DFT results

Task: estimate the DFT (PBEsol) result for Pt2MnGa (space group Fm-3m, cubic) (keeping the Ni2MnGa lattice).
Answer: total magnetic moment per atom 0.93 μ_B/atom

Q: What does SCAN give for wurtzite GaP (space group P6_3mc, hexagonal) (+1.12% shear, axes [1-100] and [11-20]) (remark: doubtful)?
A: The conduction-band effective mass is 0.19 m_e.
When GaP (F-43m) is measured, the electron mass is 0.25 m_e (n-type, cyclotron mass, B along [100], pulsed-field cyclotron resonance).

Task: estimate the r2SCAN meta-GGA result for Hf2CrAg (space group P4/mmm, tetragonal).
Answer: ΔH_f 0.09 eV/atom

Q: What does r2SCAN meta-GGA give for cubic CdS (space group F-43m, cubic)?
A: The C44 is 25.76 GPa, the Poisson's ratio from the Hill-averaged bulk and shear moduli is 0.373, the longitudinal wave velocity of the polycrystalline aggregate is 4.217 km/s, the polycrystalline shear wave velocity is 1.900 km/s and the Debye temperature Θ_D from the average sound velocity is 216.9 K.
As measured, CdS (P63mc) has a Poisson's ratio of 0.364 (isotropic average of measured elastic constants), a longitudinal speed of sound of 4.5 km/s (single crystal, 300 K, piezoelectrically active mode) and a transverse speed of sound of 1.8 km/s (300 K). As measured, CdS (hexagonal, P63mc) has a Debye temperature of 215 K.

Q: What does DFT (PBEsol) give for SmMn2Sn2 (space group I4/mmm, tetragonal) (remark: not the ground state)?
A: The total magnetic moment per atom is 2.39 μ_B/atom.

Task: estimate the HSE06 hybrid DFT result for InS (space group P4_12_12, tetragonal).
Answer: calculated bandgap energy 2.88 eV
Measurements on InS (β, orthorhombic, Pnnm) find a band gap of 2.07 eV (indirect).

Task: estimate the rVV10 result for C9H5N (space group P-1, triclinic) (biaxial ε_∥ = -1.5%, (010) plane).
Answer: calculated minimum direct band gap 2.870 eV

Q: What does r2SCAN meta-GGA give for MnAl2Sn (space group P63/mmc)?
A: The electronic DOS in a window of about ±0.2 eV centered on the Fermi energy is 0.661 states/eV per atom.

Task: estimate the DFT (PBEsol) result for Sn3GeO (space group Cmcm, orthorhombic).
Answer: electronic DOS in a window of about ±0.2 eV centered on the Fermi energy 0.353 states/eV per atom

Q: What does HSE03 give for Ti3W3C4 (space group P3m1, trigonal)?
A: The volume is 12.1 A^3/atom.

Task: estimate the PET-MAD-S 1.6+D3(BJ) (machine-learned potential) result for C14H12F4Br2N2 (space group P2_1/c, monoclinic).
Answer: min. optical phonon freq. at Γ (imag. as negative) 26.95 cm⁻¹

Q: What does GW (G0W0 from HSE06) give for cotunnite HfO2 (space group Pnma) (+2% uniaxial strain along [010], other dimensions held)?
A: The calculated minimum direct band gap is 5.399 eV and the median optical excitation energy is 10.74 eV.
As measured, unstrained HfO2 (monoclinic, P21/c) has a smallest direct gap of 5.61 eV (powder, 300 K, diffuse reflectance).

Task: estimate the HSE06+D3 result for YZnPS (space group R-3m, rhombohedral).
Answer: calculated minimum direct band gap 1.993 eV

Task: estimate the DD-PBE0 result for CBrN (space group P4/nmm, tetragonal) (at p = 1.5 GPa).
Answer: calculated minimum direct band gap 8.544 eV

Task: estimate the DFT (PBEsol) result for W2Ru5Ni (space group Amm2).
Answer: volume 13.5 A^3/atom

Task: estimate the PET-OMat-S (machine-learned potential) result for MnPt6Ni (space group P4/mmm, tetragonal).
Answer: bulk modulus B_0 194 GPa

Task: estimate the PBEsol+DMFT result for YMn2Co2 (space group I4/mmm, tetragonal) (biaxial ε_∥ = +1%, (110) plane).
Answer: largest paramagnetic-state d-shell local moment at long times 3.301 μ_B and maximum equal-time d-shell moment 3.519 μ_B

Q: What does DFT (PBEsol) give for PdAuIn (space group Imma, orthorhombic)?
A: The volume is 20.3 A^3/atom.

Task: estimate the HSE06 hybrid DFT result for Ca2TiSnPN3 (space group Pm, monoclinic) (biaxial ε_∥ = -1.2%, (001) plane).
Answer: calculated minimum direct band gap 0.873 eV, energy relative to the unstrained structure 3.184 meV atom⁻¹ and mean biaxial stress (tension positive) -2.741 GPa

Q: What does rev-vdW-DF2 give for MoSTe (space group R-3m, rhombohedral)?
A: The electronic DOS in a window of about ±0.2 eV centered on the Fermi energy is 0.289 states/eV per atom.

Task: estimate the HSE06 hybrid DFT result for Ta3V4 (space group I4/mmm, tetragonal).
Answer: volume 15.3 A^3/atom

Task: estimate the HSE06+D3(BJ) result for IrSeBr (space group Pmmn, orthorhombic).
Answer: calculated bandgap energy 0.62 eV

Task: estimate the r2SCAN meta-GGA result for CaMg2Hf9P3 (space group P-3m1, trigonal).
Answer: ΔH_f -0.22 eV/atom

Task: estimate the PBEsol+D3(BJ) result for CClN (space group Pmmn, orthorhombic) (at p = 4.5 GPa).
Answer: directionally averaged hole effective mass (harmonic mean) 1.654 m_e

Task: estimate the MACE-MPA-0 (machine-learned potential) result for In4AlSb4As (space group I-4m2, tetragonal).
Answer: C44 27.16 GPa, Poisson's ratio from the Hill-averaged bulk and shear moduli 0.312, Vickers hardness (empirical model) 2.899 GPa, longitudinal wave velocity of the polycrystalline aggregate 3.677 km/s, polycrystalline shear wave velocity 1.921 km/s and Debye temperature Θ_D from the average sound velocity 198.5 K

Task: estimate the HLE17 result for CO2 (space group Pa-3) (+3% uniaxial strain along [110], other dimensions held) (remark: doubtful).
Answer: directionally averaged hole effective mass (harmonic mean) 7.020 m_e

Task: estimate the WC result for RuPt4NiSi4 (space group Amm2) (+0.5% uniaxial strain along [100]).
Answer: electronic DOS in a window of about ±0.2 eV centered on the Fermi energy 0.483 states/eV per atom

Q: What does r2SCAN meta-GGA give for Cr3HfCN3 (space group P4/mmm, tetragonal)?
A: The volume is 10.0 A^3/atom.

Task: estimate the DFT (PBEsol) result for okayamalite (Ca2B2SiO7) (uniaxial [100] strain of +1%) (remark: doubtful).
Answer: directionally averaged hole effective mass (harmonic mean) 3.497 m_e

Task: estimate the DFT (PBEsol) result for W17O47 (space group P2/m, monoclinic).
Answer: ΔH_f -2.22 eV/atom

Task: estimate the r2SCAN meta-GGA result for HfAuB4 (space group P6/mmm).
Answer: mass per unit volume 11.08 g/cc, avg. NN distance r_NN 2.063 angstrom, unit-cell parameter a 3.109 angstrom, c-axis lattice parameter 7.498 angstrom and average of the 12 shortest interatomic distances from the Hf site 2.467 angstrom

Q: What does GLLB-SC give for Cd4GeSiO8 (space group P2/m) (+2.4% biaxial strain in the (010) plane, other dimensions held)?
A: The conduction-band effective mass is 0.22 m_e.